Simulation summary

Formula & Symmetry & Case & observed & Method & Remark & Result \\
\hline
alpha-Si3N4 & P31c & - & - & GGA-PBE & doubtful & hole mass (harmonic mean over directions) 1.404 m_e \\
wurtzite zinc selenide & P6$_3$mc & under uniaxial strain of +1% in the [0001] direction & unstrained ZnSe (zincblende, F-43m): highest zone-centre phonon 207 cm⁻¹ (Raman scattering) & GGA-PBEsol & without LO-TO splitting & highest zone-center phonon 212 cm⁻¹ \\
Ti$_2$WAl$_5$ & Pmm2 & - & - & revTPSS & - & density of states within about 0.2 eV of the Fermi level 0.569 states/eV per atom \\
Pt$_5$InAl & P4/mmm & - & - & PET-OMat-S (machine-learned potential) & - & elastic constant C44 59.72 GPa; Poisson's ratio (Hill average) 0.366; longitudinal speed of sound in a polycrystal 3.911 km/s; transverse speed of sound in a polycrystal 1.796 km/s; elastic Debye temperature 235.8 K \\
zincblende hafnium nitride & - & (110) in-plane biaxial strain of +2%, no out-of-plane cell relaxation & - & GGA-PBEsol & - & mean distance to the nearest neighbour 2.136 Å; shortest distance from N to its first shell of neighbours 2.136 Å; longest distance from N to its first shell of neighbours 2.145 Å \\
YIn$_2$AlN$_4$ & I4/mmm & 4 GPa & - & GGA-PBE & - & calculated smallest direct gap 0.658 eV \\
ordered Na$_{0.5}$Li$_{0.5}$AlO$_2$ & C2/m & - & - & GW (G0W0 from PBEsol) & - & calculated smallest direct gap 8.422 eV \\
ordered AgGa$_{0.5}$Al$_{0.5}$S$_2$ & I-4 & (001)-plane biaxial strain: +2.4% & - & WC & - & calculated band gap 1.47 eV \\
w-boron nitride & - & (0001)-plane biaxial strain: -1.5% & - & PET-MAD-S 1.6 (machine-learned potential) & - & energy relative to the unstrained cell 8.892 meV/atom; mean in-plane stress, positive in tension -16.67 GPa \\
palladium & - & - & volume 14.75 Å³/atom (diffraction) & SevenNet-0 (machine-learned potential) & - & volume 15.5 Å³ per atom \\
SnSSe & P2/m & ε = +3% along [001], all other strain components zero & - & r2SCAN+D3(BJ)-ATM & - & energy relative to the unstrained cell 7.934 meV/atom; uniaxial stress, positive in tension 3.290 GPa \\
AlF3 & Pm-3m & +1.5% biaxial strain in the (111) plane, other dimensions held & - & MACE-MPA-0 (machine-learned potential) & - & energy relative to the unstrained cell 4.514 meV/atom; mean in-plane stress, positive in tension 3.881 GPa \\
SiGe7 & P-43m & - & - & GFN1-xTB (tight binding) & without LO-TO splitting & highest zone-center phonon 305 cm⁻¹ \\
WRe$_3$Se$_3$Te$_5$ & P3m1 & - & - & MACE-MPA-0 (machine-learned potential) & doubtful: it includes the strain energy of another functional's geometry & formation energy 0.02 eV per atom \\
cesium hexafluoroarsenate & R-3 & - & - & DFT-LDA & doubtful & hole mass (harmonic mean over directions) 7.779 m_e \\
ordered NbWS$_{0.5}$Se$_{3.5}$ & P3m1 & 4 GPa & - & PBE+D3(BJ) & - & density of states within about 0.4 eV of the Fermi level 0.388 states/eV per atom \\